- Ir (557) surface (#225), unreconstructed (111) vicinal: DFT-PBEsol (remark: not checked against measurements) electron work function 5.5 eV [measured: Ir (fcc, Fm-3m): work function = 5.03 eV (thermal work function)]
- In-Ga-Zn oxide (amorphous, 1:4:1 metal atomic ratio), Ga atom (bonded to 4 O; 2.42 Å from the defect) (the higher in coupling of 2 such) at interstitial H (charge -1; as a hydroxyl; nearest metals Ga at 2.4 Å, Ga at 2.4 Å, Ga at 2.4 Å, Ga at 2.5 Å and Ga at 2.8 Å): DFT (r2SCAN) (remark: such values missed their lab check; a learned potential made the glass; it may ionize in a larger cell; metals trap two of the electrons, and in HSE06 such forms are almost never as stable as charge +1) ⁷¹Ga quadrupole coupling constant (C_Q) 6.2 MHz, quadrupolar asymmetry 0.11
- substitutional Al_N in a TiN(111)/o-Hf$_{0.5}$Zr$_{0.5}$O$_{2}$/TiN(111) stack, outermost electrode layer at interface 1, site coordinated by 6 Ti, 6.3×10¹³ cm⁻²: DFT-PBEsol (remark: one site in one model; the defect moves or rebonds away from this site; includes another atom's leaving its site; includes a wider rearrangement of the stack; the oxide holds a little charge at the Fermi level; only its sign was checked against measurements) Δφ$_{bn}$ (positive if EWF rises) 0.03 eV
- reaction Ru(dmpd)* + O* → Ru* + CH3C(CH2)CHC(CH3)CH2O* on Ru(0001), dmpd: 2,4-dimethylpentadienyl: optB88-vdW//rev-vdW-DF2 (remark: the same calculation in rev-vdW-DF2 missed its lab check; the saddle is only one stage's, and another may be higher; DFT didn't follow the whole path; the saddle is mainly another motion than the bond's breaking) activation energy relative to the separately adsorbed reactants 2.40 eV
- otherwise hydrogen-covered Si$_{0.25}$Ge$_{0.75}$(001)-(2×1) surface, reaction Si2H6(g) → SiH3* + SiH3* (dissociative adsorption) at the two atoms of one dimer (bare Si and bare Si), 2.51 nm² slab cell: transition-state theory on RPBE//r2SCAN+rVV10 (remark: r2SCAN+rVV10 missed its lab check on barriers; one random arrangement of the alloy) log₁₀ of the rate of crossing the barrier from the gas, per free site, in s⁻¹, at p = 1 Torr and T = 300 °C -4.8, log₁₀ of the rate of crossing the barrier from the gas, per free site, in s⁻¹, at p = 1 Torr and T = 400 °C -3.8, log₁₀ of the rate of crossing the barrier from the gas, per free site, in s⁻¹, at p = 1 Torr and T = 500 °C -3.0
- the gas-phase protolysis BCl3 + N2H4 → BCl2NHNH2 + HCl: transition-state theory with Eckart tunneling on ωB97M-V//ωB97X-D3(BJ) (remark: this method missed its lab check on rates) common logarithm of the high-pressure limiting rate coefficient in cm³ molecule⁻¹ s⁻¹ at 100 °C -14.5, common logarithm of the high-pressure limiting rate coefficient in cm³ molecule⁻¹ s⁻¹ at 200 °C -14.4, common logarithm of the high-pressure limiting rate coefficient in cm³ molecule⁻¹ s⁻¹ at 300 °C -14.2, common logarithm of the high-pressure limiting rate coefficient in cm³ molecule⁻¹ s⁻¹ at 400 °C -14.1
- a single Mo adatom at a close-packed step, with Ni in every second site of its edge, of Mo(110): transition-state theory on PBEsol (remark: the same calculation in r2SCAN+rVV10 missed its lab check on barriers; the adatom is metastable, as it's lower once it enters or rearranges the surface; the added element's arrangement is assumed; the prefactor is assumed, and may be tenfold off) rate constant k(25 °C) per path for descent of the step by the exchange mechanism 1.8e+09 s⁻¹, rate constant k(100 °C) per path for descent of the step by the exchange mechanism 7.4e+09 s⁻¹, rate constant k(250 °C) per path for descent of the step by the exchange mechanism 3.8e+10 s⁻¹, rate constant k(400 °C) per path for descent of the step by the exchange mechanism 9.2e+10 s⁻¹
- V$_{2}$B$_{3}$ (#63): RPBE//rev-vdW-DF2 (remark: not checked against measurements) heat of formation at 298 K from harmonic phonons -0.791 eV atom⁻¹
- gaseous P(tBu)Cl2⁻, doublet, anion of: (tert-butyl)dichlorophosphine: ωB97X-D3(BJ) P Hirshfeld charge 0.04 e, Hirshfeld charge of the tBu ligand -0.28 e, minimum Hirshfeld charge on a single Cl atom -0.39 e, maximum Hirshfeld partial charge among the Cl atoms -0.37 e, Hirshfeld spin population on the P atom 0.68, Hirshfeld spin population on the tert-butyl ligand 0.09
- C2H2 adsorbed on amorphous Al2O3 with 7.2 OH per nm², coverage 0.90 per nm², intact: HSE06-D3//r2SCAN+rVV10 (remark: not checked against measurements; one small patch, and a learned potential made the glass; the surface is metastable, as it has a lower form; at best metastable, as a reacted form is lower in r2SCAN+rVV10) adsorption energy, defined as E(adsorbate/surface) − E(surface) − E(free adsorbate) -0.48 eV
- isolated S⁰–Pd⁰ atom pair, zero of energy at infinitely separated atoms, lowest electronic state obtained: scalar-relativistic MP2 (remark: not checked against measurements) E$_{int}$ at R = 1.2 Å 36.88 eV, E$_{int}$ at R = 1.3 Å 21.90 eV, E$_{int}$ at R = 1.4 Å 12.14 eV, E$_{int}$ at R = 1.5 Å 5.923 eV, E$_{int}$ at R = 1.6 Å 2.000 eV, E$_{int}$ at R = 1.8 Å -1.800 eV
- Ti2Ga3 (P4/m), r2SCAN structure: LAK + Boltzmann transport with a constant relaxation time (remark: the same calculation in r2SCAN missed its lab check on Hall coefficients for a constant mean free path; the mean Hall coefficient's sign depends on the scattering that is assumed) normal Hall coefficient at 295 K (low field along a, negative for n-type conduction) 1.30 ×10⁻¹⁰ m³/C, low-field ordinary Hall coeff. (295 K, B ∥ c, n-type negative) -0.944 ×10⁻¹⁰ m³/C, direction-averaged ordinary low-field Hall coefficient R$_{H}$ at 295 K (negative for electrons) 0.554 ×10⁻¹⁰ m³/C
- monoclinic (P21/c) HfO2 with Sc on 9.38% of the cation sites and P on 9.38% of the cation sites, stress-free, one quasi-random Hf26Sc3P3O64 cell: hybrid DFT (HSE06) (remark: not checked against measurements) shortest lattice parameter of the pseudocubic cell 5.121 Å, intermediate edge length of the pseudocubic cell 5.130 Å, length of the longest pseudocubic cell edge 5.339 Å
- amorphous WO$_{3}$ with 4.1 OH/nm² (model of the native oxide on W), reaction Hf(OiPr)4 → Hf(OiPr)3* + OiPr* (Hf(OiPr)4 = tetraisopropoxohafnium), lateral cell area 1.46 nm², under 10 Pa of gas: transition-state theory on optB88-vdW//r2SCAN+rVV10 (remark: r2SCAN+rVV10 missed its lab check on sticking probabilities; one patch of a glass that a learned potential made; the product can fall back, so it assumes a further step that takes 1 s; with estimated vibrations) log10 of the site-normalized net reaction rate in s⁻¹ at 150 °C, with competing channels neglected -7.3, log10 of the site-normalized net reaction rate in s⁻¹ at 250 °C, with competing channels neglected -5.9, log10 of the site-normalized net reaction rate in s⁻¹ at 350 °C, with competing channels neglected -5.1, log10 of the site-normalized net reaction rate in s⁻¹ at 450 °C, with competing channels neglected -6.5
- gaseous NiCpF⁺, doublet, cation of: (cyclopentadienyl)fluoronickel: ωB97M-V//ωB97X-D3(BJ) (remark: spin-contaminated) electronic energy of the quartet relative to the doublet 0.56 eV
- gas-phase ion-pair formation e⁻ + SnH(vinyl) → Sn(vinyl)⁺ + H⁻ + e⁻: r2SCAN-D4//ωB97X-D3(BJ) (remark: not checked against measurements) thermochemical threshold at 0 K 8.68 eV
- (010)-oriented β-Ga$_{2}$O$_{3}$ with a hydroxylated surface, 5.8 terminal and 5.8 bridge-bonded OH per nm², reaction O-GaMe2* + H2O → O-GaMe(OH)* + CH4 (co-reactant's ligand exchange; following O-H* + GaMe3 → O-GaMe2* + CH4; the grafted Ga is bonded to one O and one OH of the surface), 1.37 nm² slab cell: transition-state theory on ωB97M-V//r2SCAN+rVV10 (remark: r2SCAN+rVV10 missed its lab check on barriers) log₁₀ of the rate of crossing the barrier from the gas, per free site, in s⁻¹, at p = 1 Torr and T = 100 °C -0.3, log₁₀ of the rate of crossing the barrier from the gas, per free site, in s⁻¹, at p = 1 Torr and T = 200 °C 0.1, log₁₀ of the rate of crossing the barrier from the gas, per free site, in s⁻¹, at p = 1 Torr and T = 300 °C 0.4, log₁₀ of the rate of crossing the barrier from the gas, per free site, in s⁻¹, at p = 1 Torr and T = 400 °C 0.6, log10 k (s⁻¹) for barrier crossing from the adsorbed state, 100 °C 0.6, log10 k (s⁻¹) for barrier crossing from the adsorbed state, 200 °C 3.2
- N_O defect in a-In-Ga-O (In/Ga = 2/1), on a fourfold-coordinated O site with In neighbors at 2.12, 2.15, 2.24 and 2.26 Å in the defect-free host: DD-PBE0 (remark: a learned potential made the glass; not checked against measurements, and a related check on crystals missed; a single hole may be bound too weakly; one site in one model) (1+/0) level's depth below the conduction band minimum 0.44 eV, (0/1-) level's depth below the conduction band minimum 0.93 eV, (1+/0) level relative to the valence band maximum 2.72 eV, (0/1-) level relative to the valence band maximum 2.22 eV
- bare Cu(111), reaction [C5H7O2]* + Hf(NMe2)4 → NMe2* + [C5H7O2]Hf(NMe2)3* (Hf(NMe2)4 = tetrakis(dimethylamido)hafnium) at a full inhibitor layer of acetylacetone (enol) (bound by Hacac → C5H7O2* + ½ H2; 2.7 per nm²), 1.48 nm² cell: optB88-vdW//r2SCAN+rVV10 (remark: not checked against measurements; a product has no bond to the surface, and might desorb) energy change of reaction from isolated reactants to adsorbed products -1.88 eV
- 3R-MoS$_{2}$, point defect Cr$_{i}$: hybrid DFT (HSE06) (remark: a lower state may be missing; a less sure level; this method missed its lab check on levels) ZPL (e⁻ capture at q = +2) 1.00 eV, lattice relaxation energy for electron capture by the +2 charge state 0.05 eV, photoluminescence peak energy for radiative recombination of a conduction-band electron with the defect in charge state +2 0.95 eV, photoluminescence linewidth at 300 K for recombination of a conduction-band electron with the defect in charge state +2 0.12 eV
- bare C54-TiSi$_{2}$(001) slab, reaction HfCl4 → HfCl3* + Cl* at a full inhibitor layer of pyridine (bound by pyridine → C5H4N* + H*; 3.8 per nm²), less one molecule per cell,, lateral cell area: 1.57 nm²: r2SCAN+rVV10 (remark: not checked against measurements; the slab has a lower form) energy change of reaction from isolated reactants to adsorbed products -0.43 eV
- (110) SrTiO$_{3}$/CaHfO$_{3}$ perovskite SL, 1 and 1 cation planes in turn, stress-free, space group Ccc2, pseudocubic axes a ≤ b, single domain at 0 K and fixed strain: DFT-PBEsol (remark: the same calculation in r2SCAN+rVV10 missed its lab check; the cell is polar, so this may be a frozen ferroelectric's response; omits the quantum motion that keeps real SrTiO3 non-polar) out-of-plane dielectric constant between fields of ±1 MV/cm 46.8, polarization change ΔP$_{⊥}$ under 1 MV/cm applied normal to the layers 4.06 μC/cm², out-of-plane ESD at 1 MV/cm 2.02 J/cm³
- tetragonal (P42/nmc) Hf0.5Zr0.5O2 with Al on 12.5% of the cation sites and compensating vacancies on 3.12% of the O sites, stress-free, one quasi-random Hf14Zr14Al4O62 cell: hybrid DFT (HSE06) (remark: not checked against measurements; the tetragonal cell is distorted, and is tetragonal only on average) calculated band gap E$_{g}$ (counting any defect levels) 5.5 eV
- CH$_{3}$CH$_{2}$CHC* ⟶ CH$_{3}$CHCHC* + H* at the Al-terminated (110) facet of γ-phase TiAl: RPBE//rev-vdW-DF2 (remark: not checked against measurements) reaction energy at infinite separation of the adsorbed species -0.06 eV
- P_S defect in a free-standing 1T-SnS$_{2}$ monolayer: hybrid DFT (HSE06) (remark: such values missed their lab check) (1+/1-) level relative to the valence band maximum 1.34 eV, (1+/1-) level's depth below the conduction band minimum 1.18 eV, ε(+1/-1) vs. vacuum -6.10 eV
- (Ga, Gd)-codoped w-AlN with Ga on 12.5% and Gd on 12.5% of cation sites, 0 GPa, Al$_{36}$Ga$_{6}$Gd$_{6}$N$_{48}$ quasirandom supercell, single configuration: DFT-PBEsol static dielectric constant in the c-plane, strain-clamped 9.82, ε$_{33}$^S (static) 11.62
- isolated Ti⁰–Fe⁰ atom pair, lowest electronic state found, head-on collision, vs. center-of-mass energy: scalar-relativistic ωB97M-V (remark: not checked against measurements) minimum approach distance at an energy of 1000 eV 0.507 Å, minimum approach distance at an energy of 3000 eV 0.341 Å
- bare Co(0001) substrate, ordered monolayer of the phosphonic acid C4H11O3P (R-PO(OH)2 → RPO3H* + ½ H2, R = butyl): rev-vdW-DF2 (remark: not checked against measurements; a small difference, which magnifies errors) differential reaction energy per molecule from 3.17 to 3.81 molecules/nm² (negative = favorable) -1.8 eV, differential reaction energy per molecule from 3.81 to 4.76 molecules/nm² (negative = favorable) -2.4 eV
- In-Ga-Zn oxide (amorphous, 4:2:3 metal atomic ratio), O atom (bonded to 3 In and 1 Zn; 2.76 Å from the defect) at interstitial H (charge -1; as a hydroxyl; nearest metals Zn at 2.5 Å, In at 2.5 Å, In at 2.5 Å, In at 2.7 Å and Zn at 2.9 Å): DFT (r2SCAN) (remark: not checked against measurements; a learned potential made the glass; it may ionize in a larger cell; metals trap two of the electrons, and in HSE06 such forms are almost never as stable as charge +1; without the cell's charged background, about 0.2 eV higher per unit of positive charge; with the core hole its sign may differ) ΔE$_{B}$(O 1s, initial state) with respect to the pristine-film O average -0.33 eV, O 1s binding energy shift in the initial-state approximation, relative to the same atom without the defect -0.10 eV
- CaRhSn2 (Cmcm), axes a < c < b: DFT (r2SCAN) length of lattice vector a 4.362 Å, lattice constant b 10.895 Å, lattice constant c 7.482 Å [measured: a = 4.341, b = 10.817, c = 7.488 Å (X-ray diffraction, on the paper's own axes)]
- SrHfO$_{3}$ (perovskite, 8 f.u.) with 1 Ga-for-Hf and 1 Ta-for-Hf substitutions, stress-free P-1 structure, most stable ordering found, pseudocubic frame with a ≤ b ≤ c: DFT (LDA) (remark: the same calculation in r2SCAN+rVV10 missed its lab check) polar soft-mode frequency ω$_{SM}$ along a 196 cm-1, soft-mode frequency (E ∥ b) 250 cm-1, soft-mode frequency along the c axis 188 cm-1, relative weight of the soft mode in the phonon part of the permittivity (E ∥ a) 0.15, Δε$_{soft}$/ε$_{ion}$ along b 0.12, fractional soft-mode contribution to ε$_{ion}$ along c 0.13
- the reaction N2H4* → NH2NH* + H* on Rh(111) precovered with 1.9 acac per nm², 1.57 nm² cell, acac: acetylacetonate: RPBE//rev-vdW-DF2 (remark: the barrier may be too high, as the path starts above the reactants' lowest state; the clean surface's cell may differ in width) change in apparent activation energy relative to the clean surface, both measured from the gas phase 0.14 eV